Computed values

compound, space group, system, functional, remark, result, measured
Hf1 S1 Se1, -, "I-for-S substitution in a sheet, 14.3% I doping", HSE06, "doubtful: differences from other cells or methods may come from unequal k-meshes, smearings or other settings", E_vac − EF 4.60 eV, -
Ag2 In3, "P-3m1, trigonal", "(0001) slab, 5.8 Å slab", r2SCAN, -, theoretical energy band gap 0.00 eV, -
Br1 Li1 O4, -, "S-for-Br substitution in a sheet, substituted fraction x = 1/4", PBE, doubtful: it includes the strain energy of another functional's geometry, substitutional energy -6.67 eV, -
MgZn4SSe4, R3m, -, r2SCAN, doubtful: it includes the strain energy of another functional's geometry, heat of formation -0.98 eV atom⁻¹, -
fluorite-type SrCl2, -, "(111) slab, 8.0 Å slab", PBEsol, -, electron affinity 1.98 eV, -
HgCd2S2Se, P3m1, "(11-20) surface, 6.3 Å film", PBE+D3, -, electron affinity 4.23 eV, -
Ga1 S1 Sb1 Te2, "Imm2, orthorhombic", -, PET-OMat-S (machine-learned potential), -, maximum zone-centre vibrational frequency of the computational cell 194.6 cm-1, -
Ge1 Si1 Ti1, "F222, orthorhombic", "(110) slab, 6.4 Å slab", PBE, -, electronic density of states near the Fermi level (within about 0.2 eV) 0.529 states/eV per atom, -
InGa3Se2S2, P3m1, "neutral S-on-In antisite, 32-atom cell", PBEsol+D3(BJ), -, M_tot per cell 1 Bohr magnetons; maximum site-projected spin moment 0.323 Bohr magnetons, -
NbGe2, P3212, "neutral Nb vacancy, 27-atom cell, Nb-rich", PBEsol, -, formation enthalpy 2.94 eV, -
cubic InN, -, -, PET-OMat-S (machine-learned potential), -, mean atomic volume 16.1 A^3/atom, InN (P63mc): volume 15.39 Å³/atom (diffraction)
Al1 As3 In2, "I-4m2, tetragonal", "(100) slab, 4.2 Å slab", PBE, doubtful: it includes the strain energy of another functional's geometry, surface energy γ 0.42 J/m^2, -
Cl1 K1, -, "(110) slab, approx. thickness 9 Å, Rb instead of the outermost K", r2SCAN, -, ionization potential (IP) 5.91 eV, -
CsCl-type AlCo, -, -, PBEsol, -, ρ 6.344 g/cm^3; mean NN distance 2.444 Å; average distance from Al to its 12 nearest neighbors 2.570 Å; average distance from Co to its 12 nearest neighbors 2.570 Å, density 6.07 g/cm³ (pycnometric)
C1 In2 Te1, "R3m, rhombohedral", "(11-20) slab, 5.9 Å slab", PBEsol, -, electron affinity 4.33 eV, -
Ge1 Sc2 Te4, "I-4m2, tetragonal", "(100) slab, 5.8 Å slab", PBEsol, -, surface energy γ 0.27 J/m^2, -
Ga3AlAs2Sb2, P3m1, -, TPSS, -, electronic density of states near the Fermi level (within about 0.4 eV) 0.038 states/eV per atom, -
MgNi2O4, I41/a, -, mBJ, -, magnetic moment 0.29 μ_B/atom, -
LuNi2B2C, I4/mmm, "neutral C interstitial, 30-atom cell, from the pure elements", PBE, doubtful: it includes the strain energy of another functional's geometry, formation enthalpy 2.79 eV, -
Ba3In2O6, I4/mmm, -, PBEsol, -, mean atomic volume 17.1 A^3/atom, volume 17.33 Å³/atom (diffraction)
Ga1 In1 S2, "R3m, rhombohedral", -, PBE+D3, doubtful: it includes the strain energy of another functional's geometry, heat of formation -0.63 eV atom⁻¹, -
C, "Fmmm, orthorhombic", "neutral interstitial H, supercell of 24 atoms", rev-vdW-DF2, doubtful, M_tot per cell 0.377 Bohr magnetons; maximum site-projected spin moment 0.033 Bohr magnetons, -
TiTaAlC, P-3m1, "neutral Al-on-C antisite (next to 6 Ti), 32-atom cell", PBEsol, -, electronic density of states near the Fermi level (within about 0.4 eV) 0.393 states/eV per atom, -
Al4 P3 Sb1, "Pmm2, orthorhombic", -, PBE, -, ρ 2.926 g/cm^3; mean NN distance 2.424 Å; lattice parameter a 4.015 Å; b-axis lattice constant 8.050 Å; unit cell dimension c 5.664 Å; average distance from P to its 4 nearest neighbors 2.409 Å, -
InGa3S4, P3m1, "neutral Ga vacancy (site 2 of 3), 32-atom cell", r2SCAN+D3(BJ), -, mean radial shift ⟨Δr⟩ of the defect's first neighbours (negative if inward) 0.005 Å; largest displacement of a host atom 0.690 Å, -
Al4 Co3, "Cm, monoclinic", -, LDA, -, electronic density of states near the Fermi level (within about 0.2 eV) 0.638 states/eV per atom, -
hexagonal close-packed Zr, -, -, PBEsol, -, electronic density of states near the Fermi level (within about 0.4 eV) 1.091 states/eV per atom, -
Ge2 Ni1 Ru1, "Pmn21, orthorhombic", "(100) slab, 7.9 Å slab", PBE, -, surface energy γ 1.55 J/m^2, -
Ga4 Se3 Te1, "P2/m, monoclinic", "2D sheet, 1-layer-thick film", LDA, doubtful: it includes the strain energy of another functional's geometry, heat of formation -0.44 eV atom⁻¹, -
Cu2 Ni1, "Fm-3m, cubic", "(110) slab, 7.5 Å slab", r2SCAN, -, mean NN distance 2.333 Å; slab thickness between the outermost nuclei 5.992 Å; shortest interatomic distance 2.323 Å, -
C4 Ta1 Zr3, "Pm-3m, cubic", -, LDA, -, electronic density of states near the Fermi level (within about 0.4 eV) 0.241 states/eV per atom, -
Al2 As3 Ga2 N1, "Pm, monoclinic", -, PBE, -, heat of formation -0.27 eV atom⁻¹, -